Simulation summary

r²SCAN+rVV10 gives orthorhombic PbLu₂O₄ (space group Cmcm) a volume of 14.3 Å³/atom.
r²SCAN+rVV10 gives VNBr2 (space group C2/m) (orbitals: Br N V) a share of V d at the bottom of a free layer's empty states of 51 %.
r2SCAN predicts that orthorhombic CaMnAl (space group Imma) has a volume of 21.2 Å³/atom.
r2SCAN gives monoclinic BeH₂B₂O₅ (space group C2) a formation energy of -2.15 eV/atom.
r²SCAN+rVV10 gives LiCdVF6 (space group P-31c) (remark: the magnetic order is undecided) a net magnetic moment of 0.22 μB/atom.
PBE predicts that BaMnO2 (space group P3121) has a net magnetic moment of 0.00 μB/atom.
r²SCAN+U fit to orders, mean field predicts that monoclinic Li₂NiF₅ (space group C2/m) (transition: Néel) has a mean-field Néel temperature by the fit to orders of 301 K.
r2SCAN predicts that orthorhombic Hf₂Zr₃SnSb₃ (space group Cmcm) has a formation energy of -0.66 eV/atom.
PBE predicts that hexagonal barium monoferrite (space group P6₃22) has a largest atomic moment of 3.14 μB and a magnetisation of 0.00 T. As measured, BaFe2O4 (Cmc21) has an ordered moment of 4.58 μB (for Fe).
r2SCAN predicts that monoclinic TlThF₅ (space group P2₁/m) has a formation energy of -3.71 eV/atom.
r2SCAN gives tetragonal Zr₃Rh (space group I4̄2m) a density of 7.57 g/cm³, an energy above competing phases of 2 meV/atom, a cohesive energy of 6.07 eV/atom and a states at Fermi level of 1.14 per eV per atom. When Zr3Rh (amorphous) is measured, the density is 7.53 g/cm³ (melt-spun metallic glass, nominal composition).
spin-polarised G0W0 from HSE06 gives monoclinic Li₄CoTeO₆ (space group C2) a margin from the conduction edge up to the lowest empty d level by G0W0 from HSE06 of 0.77 eV.
r2SCAN predicts that BaSO4 (space group I41/amd) has an electronic permittivity by r2SCAN of 2.58.
r2SCAN predicts that triclinic sodium orthosilicate (space group P1̄) has a formation energy of -2.28 eV/atom. Measurements on it find a formation enthalpy of -2100 kJ/mol (298 K, Kubaschewski's thermochemical tables).
HSEsol gives SrHI (space group P4/nmm) a formation energy of -1.34 eV/atom.
HSE06 gives monoclinic sodium iron carbonophosphate (space group P2₁/m) a narrowing of the HSE06 gap on aligning the spins of 0.11 eV and a HSE06 gap with parallel spins of 3.93 eV.